zinc-blende InAs (F4̄3m), (110) surface plane, film 12.9 angstroms in thickness
functional: DFT (PBEsol)
mean NN distance: 2.623 Å
slab thickness between the outermost nuclei: 11.31 Å
shortest interatomic distance: 2.609 Å

orthorhombic MnP (Pnma), (001) surface, 8.8 Å film
functional: DFT (PBE)
γ_surf: 1.96 J m-2

In1 N3 Sc2 (P3̄m1), Sn_In, 1/8 substitution
functional: DFT (PBEsol)
calculated width of the largest electronic gap close to EF: 0.726 eV
calculated ε(lowest unoccupied) − ε(highest occupied): 0.000 eV

Mo4 Re1 S10 (Cm), two-dimensional structure, 1 ML
functional: PBE+D3(BJ)
mean NN distance: 2.390 Å
vertical distance between the top and bottom atoms: 3.186 Å
unit cell dimension a: 3.147 Å
unit cell dimension b: 27.51 Å

As1 In2 N1 (Pmn2₁), (100) surface plane, film 3.9 angstroms in thickness
functional: hybrid DFT (HSE06)
calculated bandgap energy: 2.37 eV

C1 O2 (P3₁21)
functional: DFT (PBE)
atomic volume: 7.4 Å³/atom
expt.: C1 O2 (Pa-3): volume 14.82 Å³/atom (150 K, diffraction)

epsilon-TaN (P6̄2m), (101̄0) surface plane, film 11.9 angstroms in thickness
functional: DFT (PBE)
electronic DOS in a window of about ±0.2 eV centered on the Fermi energy: 0.325 states/eV per atom

Cu2 O2 Sr1 (I4₁/amd)
functional: rSCAN
calculated width of the largest electronic gap close to EF: 2.103 eV
calculated ε(lowest unoccupied) − ε(highest occupied): 2.103 eV
expt.: band gap 3.3 eV

WMoSe2Te2 (Pmn21), sheet, 1 layer
functional: PET-OMat-S+D3(BJ) (machine-learned potential)
cleavage energy: 0.51 J m-2

Se1 Te1 Zn2 (R3m), Sb_Se, 1/7 substitution
functional: revTPSS
remark: doubtful: the cell isn't fully relaxed
total spin magnetic moment of the cell: 0.777 Bohr magnetons
maximum local spin moment: 0.109 Bohr magnetons

zinc-blende InSb (F4̄3m)
functional: DFT (r2SCAN)
calculated minimum direct energy gap: 0.290 eV
expt.: band gap 0.17 eV (ZnS type, 298 K)

Pt1 S1 Se2 Sn1 Te1, two-dimensional structure
functional: optB88-vdW
remark: doubtful
ionization potential (IP): 5.44 eV